DFT results

* B$_{4}$PAsSb$_{2}$ in Pmm2, orthorhombic, at 12 GPa: r2SCAN longest P–neighbour distance in the first coordination sphere 1.997 Å, volume strain ε$_{V}$ -7.788 %
* LiCNS in R3m: rev-vdW-DF2 (remark: without LO-TO splitting) top zone-centre optical mode 2135 cm^-1
* HgInPSe in R3m, rhombohedral: GW (G₀W₀@r2SCAN) computed E$_{g}$ (direct) 0.507 eV
* MnGa in Cmcm: HISS wavenumber of the lowest-lying optical phonon at the Brillouin zone centre (negative if imaginary) 80.45 cm^-1
* VF$_{3}$ in Pm-3m, cubic: MS1 cell volume per atom 14.5 Å³ per atom; vs measured: VF3 (R-3c): volume = 12.95 Å³/atom (diffraction)
* ordered Sr$_{0.5}$Ca$_{0.5}$SO$_{4}$ in R-3, rhombohedral: r2SCAN average electron effective mass 0.48 m0
* CsLiTeCl6 in P312, at 2 GPa: PBEsol (remark: without LO-TO splitting) top zone-centre optical mode 340 cm^-1
* Ag$_{2}$CdSiSSe$_{3}$ in Cm, monoclinic, -1% biaxial strain in the (001) plane: HSE12 computed band gap E$_{g}$ 1.82 eV
* CdSnGe$_{2}$O$_{6}$ in R3, rhombohedral: rVV10 (remark: doubtful: it relaxed to a cell whose proportions differ from the given one's by over 8%) cell volume per atom 13.2 Å³ per atom
* Zr$_{2}$NbCo$_{2}$ in Immm, orthorhombic, +3.6% biaxial strain in the (001) plane: r2SCAN cell volume per atom 17.5 Å³ per atom
* V$_{4}$In$_{2}$CO in P-3m1, trigonal: PET-OMat-S (machine-learned potential) (remark: doubtful: it relaxed to a cell whose proportions differ from the given one's by over 8%) cell volume per atom 14.6 Å³ per atom
* AuScS$_{2}$ in R-3m, rhombohedral: HSE06 ΔH$_{f}$ -1.38 eV/atom
* Sn2Ge5C in Cmm2, +1.6% biaxial strain in the (100) plane: r2SCAN (remark: without LO-TO splitting) top zone-centre optical mode 473 cm^-1
* Sr2CuZn in R3m, on the lattice of Ba2CuZn: r2SCAN+D3(BJ) wavenumber of the lowest-lying optical phonon at the Brillouin zone centre (negative if imaginary) 60.38 cm^-1
* ordered CaGe$_{0.5}$Si$_{0.5}$N$_{2}$ in I-4, tetragonal: BLYP+D3(BJ) computed E$_{g}$ (direct) 4.061 eV
* In6N2P3As in P3m1: MACE-MPA-0 (machine-learned potential) ΔH$_{f}$ -0.01 eV/atom
* RhCoP in P4/nmm, tetragonal: LDA (VWN) density of electronic states g(E) within roughly 0.2 eV on either side of the Fermi level 0.790 states/eV per atom
* alpha-Bi2SeO5 in Aem2, -1.6% biaxial strain in the (100) plane: rVV10 (remark: without LO-TO splitting) top zone-centre optical mode 746 cm^-1
* anatase (TiO$_{2}$), +1% biaxial strain in the (100) plane: rigid-ion Morse (force field) energy difference ΔE with respect to the unstrained lattice 2.015 meV atom⁻¹, direction-averaged in-plane stress σ$_{ip}$ (positive for tension) 2.757 GPa
* MgIn3 in Pm-3m: vdW-DF3-opt2 density of electronic states g(E) within roughly 0.2 eV on either side of the Fermi level 0.400 states/eV per atom, Fermi velocity averaged over the Fermi surface 12.44 10⁵ m/s
* Cu3Au-type NiPt$_{3}$: PBEsol wavenumber of the lowest-lying optical phonon at the Brillouin zone centre (negative if imaginary) 123.2 cm^-1
* ordered Mg$_{0.5}$Zn$_{0.5}$O in P-6m2, hexagonal: PET-MAD-S 1.6 (machine-learned potential) average lattice thermal conductivity at 300 K 31.12 W m⁻¹ K⁻¹, in-plane (⊥ c) lattice thermal conductivity at 300 K 24.92 W m⁻¹ K⁻¹, lattice thermal conductivity κ$_{L}$ along c at 300 K 43.51 W m⁻¹ K⁻¹, isotropic average of the lattice thermal conductivity tensor at 300 K in the absence of isotopic disorder 32.50 W m⁻¹ K⁻¹
* GaAl$_{2}$B$_{2}$N$_{5}$ in R3m, rhombohedral, -2.25% biaxial strain in the (0001) plane: r2SCAN (remark: without LO-TO splitting) top zone-centre optical mode 1213 cm^-1
* ordered Sc$_{0.75}$Ga$_{0.25}$N in Cmmm, orthorhombic, -1.5% biaxial strain in the (010) plane: SOGGA energy difference ΔE with respect to the unstrained lattice 6.812 meV atom⁻¹, direction-averaged in-plane stress σ$_{ip}$ (positive for tension) -6.903 GPa
* Nb$_{2}$Ru$_{2}$CN in Imm2, orthorhombic: HSE12s+SOC computed band gap E$_{g}$ 0.00 eV
* Pt2AuCu2 in C2/m: BEEF-vdW ΔH$_{f}$ -0.06 eV/atom
* Cs$_{2}$SCl$_{6}$ in Fm-3m, cubic: PET-OMAD-S (machine-learned potential) K$_{0}$ 12 GPa
* ordered Sc$_{0.5}$Ga$_{0.25}$Al$_{0.25}$N in C2/m, monoclinic, at 8 GPa: DD-r2SCANH computed E$_{g}$ (direct) 2.874 eV
* LiTaOsSi in F-43m: PET-OMat-S (machine-learned potential) wavenumber of the lowest-lying optical phonon at the Brillouin zone centre (negative if imaginary) 189.3 cm^-1, average lattice thermal conductivity at 300 K 26.57 W m⁻¹ K⁻¹, isotropic average of the lattice thermal conductivity tensor at 300 K in the absence of isotopic disorder 26.90 W m⁻¹ K⁻¹
* BaCu2GeSe4 in I222, +0.75% biaxial strain in the (001) plane: rev-vdW-DF2 cell volume per atom 26.7 Å³ per atom
* Cu$_{2}$AuIn in P4/mmm, tetragonal: HISS density of electronic states g(E) within roughly 0.2 eV on either side of the Fermi level 0.204 states/eV per atom, Fermi velocity averaged over the Fermi surface 13.99 10⁵ m/s, VRH shear modulus G 41.92 GPa, E$_{VRH}$ 112.5 GPa, C$_{11}$ 174.3 GPa, C$_{12}$ 78.84 GPa
* HfCu$_{3}$S$_{4}$ in I-42m, tetragonal, on the lattice of TiCu3S4: vdW-DF3-opt2 density of electronic states g(E) within roughly 0.2 eV on either side of the Fermi level 1.022 states/eV per atom